{"compound": "Zr2PtS6", "space_group": "No. 164", "system": "+2% uniaxial deformation along [1-100]", "method": "r2SCAN+D3(BJ)", "average volume per atom [Å³/atom]": 21}
{"compound": "ZrAuAg", "space_group": "No. 107", "method": "r2SCAN+SOC", "average volume per atom [Å³/atom]": 19}
{"compound": "GaBAs2", "space_group": "No. 156", "system": "under biaxial strain of +1.2% in the (0001) plane", "method": "PBEsol", "strain energy [meV per atom]": 3.341, "mean in-plane stress (negative in compression) [GPa]": 2.450}
{"compound": "L21 TiFe2Ga", "experiment": "volume 12.54 Å³/atom (diffraction)", "method": "PBEsol", "average volume per atom [Å³/atom]": 12}
{"compound": "ordered Si0.25Ge0.75O2", "space_group": "No. 1", "method": "HSE06+BSE", "binding energy of the lowest Q = 0 exciton [eV]": 1.286, "first bright exciton energy E_X [eV]": 5.093, "real part of the complex refractive index at 589 nm with excitonic effects": 1.654}
{"compound": "ZrPtNi4", "space_group": "No. 216", "method": "N12", "heat of formation [eV atom⁻¹]": -0.5}
{"compound": "Rb3InH6", "space_group": "No. 225", "method": "r2SCAN", "volumetric mass density [g/cm³]": 3.233, "mean nearest-neighbor separation [Å]": 2.284, "cell parameter a [Å]": 9.186, "mean bond length between the In site and its 6 nearest neighbours [Å]": 1.952}
{"compound": "CrWSi4", "space_group": "F222", "method": "SevenNet-l3i5 (machine-learned potential)", "average volume per atom [Å³/atom]": 13}
{"compound": "MoNb2N3", "space_group": "No. 8", "method": "PBEsol", "electron-phonon resistivity at 300 K [micro-ohm cm]": 27}
{"compound": "CaYCu2Ga4", "space_group": "Amm2", "method": "PBEsol", "average volume per atom [Å³/atom]": 17}
{"compound": "Ni2PtPd", "space_group": "No. 123", "method": "r2SCAN", "average volume per atom [Å³/atom]": 13}
{"compound": "Zr3WO8", "space_group": "No. 1", "method": "PET-MAD-S 1.6 (machine-learned potential)", "Debye temperature from elastic wave velocities [K]": 526.0}
{"compound": "Sc2InGa2N5", "space_group": "No. 12", "method": "HISS", "calculated direct gap E_g,dir [eV]": 3.966}
{"compound": "TiSi2-type titanium digermanide", "experiment": "resistivity 20 μΩ cm", "method": "PBEsol", "electron-phonon resistivity at 300 K [micro-ohm cm]": 13}
{"compound": "NaYSeTe", "space_group": "No. 160", "method": "LDA", "m_e* [m₀]": 0.48}
{"compound": "MnCo", "space_group": "No. 51", "method": "PET-OMat-S (machine-learned potential)", "average volume per atom [Å³/atom]": 10}
{"compound": "Rb2LiGaF6", "space_group": "No. 225", "method": "HSE06", "calculated direct gap E_g,dir [eV]": 8.852}
{"compound": "Zr3AgZn2", "space_group": "No. 99", "method": "HSE06", "density of states N(E) averaged over approximately E_F ± 0.2 eV [states/eV per atom]": 0.358}
{"compound": "V2Ag3Zn", "space_group": "No. 123", "method": "r2SCAN", "remark": "not the ground state; doubtful", "out-of-plane (c-axis) ρλ product [10⁻¹⁶ Ω m²]": 18.44}
{"compound": "CdAl4P4Te", "space_group": "No. 160", "method": "r2SCAN", "average volume per atom [Å³/atom]": 23}
{"compound": "Rb2AcBiS4", "space_group": "No. 10", "system": "at p = 6 GPa", "method": "LDA+SOC", "calculated direct gap E_g,dir [eV]": 1.824}
{"compound": "PdPt5Ag2", "space_group": "No. 71", "system": "-1.6% uniaxial deformation along [001]", "method": "LDA", "density of states N(E) averaged over approximately E_F ± 0.2 eV [states/eV per atom]": 0.995}
{"compound": "YNbS4", "space_group": "No. 13", "method": "PBEsol", "speed of sound (shear waves, polycrystal) [km s⁻¹]": 2.568, "Debye temperature from elastic wave velocities [K]": 311.4}
{"compound": "Ba3CaIr2Ag2N2", "space_group": "No. 69", "method": "LAK", "calculated band gap [eV]": 0.0}
{"compound": "TlRbBi2S4", "space_group": "No. 5", "method": "AM05", "hole effective mass m_h* harmonically averaged over directions [m₀]": 0.549}
{"compound": "Mo2W5", "space_group": "No. 166", "method": "PET-MAD-S 1.6 (machine-learned potential)", "Voigt–Reuss–Hill shear modulus [GPa]": 113.3, "polycrystalline Young's modulus (Hill) [GPa]": 291.1, "elastic stiffness constant C11 [GPa]": 373.1, "elastic stiffness constant C12 [GPa]": 148.8, "elastic stiffness constant C13 [GPa]": 154.2, "elastic stiffness constant C33 [GPa]": 367.6}
{"compound": "TiSi3C4", "space_group": "No. 156", "method": "PBEsol", "lowest zone-centre optic mode frequency (negative when imaginary) [cm⁻¹]": 106.3, "one-third of the trace of the high-frequency dielectric tensor": 10.17, "directionally averaged long-wavelength refractive index": 3.189}
{"compound": "Y6WO12", "space_group": "No. 148", "system": "uniaxial ε_[0001] = +2.4%, ε_⊥ = 0", "method": "DD-RSH-CAM", "calculated band gap [eV]": 6.1}
{"compound": "CoNi3Fe2", "space_group": "P2/m", "method": "HISS", "remark": "doubtful: it relaxed to a cell whose proportions differ from the given one's by over 8%", "density of states N(E) averaged over approximately E_F ± 0.2 eV [states/eV per atom]": 0.229, "spin polarisation of the electronic states near the Fermi level [%]": -17.83, "maximum local spin moment [μ_B]": 3.511}
{"compound": "ZrGa2Si", "space_group": "P4/mmm", "method": "PET-MAD-S 1.6 (machine-learned potential)", "average volume per atom [Å³/atom]": 17}
{"compound": "Ni3AgN", "space_group": "No. 221", "method": "r2SCAN", "net magnetization [Bohr magnetons per atom]": 0.2}
{"compound": "HfMoSe2Te2", "space_group": "No. 187", "system": "with the lattice vectors of TiMoSe2Te2", "method": "r2SCAN+rVV10", "remark": "without LO-TO splitting", "maximum zone-center phonon frequency (no LO-TO splitting) [cm⁻¹]": 329}